D03 Mg3Tb: calculated and measured properties

Lattice constant a
- calculated, GGA-PBEsol: 7.269 Å
- expt.: 7.296 Å (BiF3 type)
- expt.: 7.3 Å (BiF3 type, Mg-rich composition, about 22 at.% Tb)

Volume
- calculated, r²SCAN: 24.35 Å³/atom
- calculated, GGA-PBE: 24.6 Å³/atom
- calculated, MACE-MPA-0 (machine-learned potential): 24.46 Å³/atom
- calculated, GGA-PBEsol: 24 Å³/atom
- expt.: 24.27 Å³/atom (diffraction)